{"formula": "Mn3Sn", "case": "(10-10)-oriented slab, about 9 Å thick", "xc": "r2SCAN", "remark": "doubtful", "electron work function [eV]": 4.46}
{"formula": "(010)-oriented MgZn2SSe2 surface", "sg": "Imm2", "case": "10.0 Å film", "xc": "PET-OMat-S+D3(BJ) (machine-learned potential)", "surface energy γ [J m-2]": 0.63}
{"formula": "ZnCPN", "sg": "Fdd2", "xc": "PBEsol", "calculated E_gap [eV]": 1.55}
{"formula": "Ba3In2Sb4", "sg": "C2/m", "xc": "MACE-MPA-0 (machine-learned potential)", "average volume per atom [Å³/atom]": 37.2}
{"formula": "Ag4Al3", "sg": "I4/mmm", "xc": "LDA (VWN)", "calculated E_gap [eV]": 0.00}
{"formula": "Hf5TiRh8In2", "sg": "P2/m", "xc": "HSE06", "remark": "doubtful: it includes the strain energy of another functional's geometry", "mixing enthalpy with respect to R-3m Hf3Rh4In and R-3m Ti3Rh4In [meV atom⁻¹]": 2.574}
{"formula": "SnGeTe3", "sg": "Ima2", "xc": "optB86b-vdW", "average DOS within approximately ±0.4 eV of the Fermi level [states/eV per atom]": 0.372}
{"formula": "(0001)-oriented VCo2Ni surface", "sg": "R-3m", "case": "6.0 Å film", "xc": "r2SCAN", "remark": "doubtful", "surface energy γ [J m-2]": 2.65}
{"formula": "VPt3", "sg": "Pm-3m", "case": "point defect Ge_V, 1 in 8", "xc": "LDA", "remark": "doubtful", "M_tot per cell [μ_B]": 8.816}
{"formula": "(110)-oriented Sc5S2 surface", "sg": "C2/c", "case": "11.0 Å film", "xc": "vdW-DF3-opt2", "electron work function [eV]": 3.45}
{"formula": "VRu3", "sg": "P63/mmc", "case": "(0001) surface, 6.3 Å film", "xc": "PBEsol", "electron work function [eV]": 4.80}
{"formula": "Ti8Ir2Ga", "sg": "C2/m", "case": "(110) surface, 8.2 Å film", "xc": "EV93", "average DOS within approximately ±0.2 eV of the Fermi level [states/eV per atom]": 1.109}
{"formula": "(11-20)-oriented Y3AuZn2 surface", "sg": "P-3m1", "case": "7.5 Å film", "xc": "HSE06", "remark": "doubtful: it includes the strain energy of another functional's geometry", "surface energy γ [J m-2]": 1.13}
{"formula": "(100)-oriented MgAg2Cu surface", "sg": "I-4m2", "case": "3.9 Å film", "xc": "HSE06", "remark": "doubtful", "electron work function [eV]": 3.92}
{"formula": "BiNbO4", "sg": "P-1", "case": "Ru substituting for Nb (site 1 of 2), 1 in 4", "xc": "PBEsol", "M_tot per cell [μ_B]": 3, "largest on-site spin moment [μ_B]": 1.446}
{"formula": "L12 CrPt3", "experiment": "net moment = 0.63 μB/atom (from the magnetisation, on an annealed alloy)", "xc": "SCAN+rVV10", "magnetization M [μB/atom]": 0.79}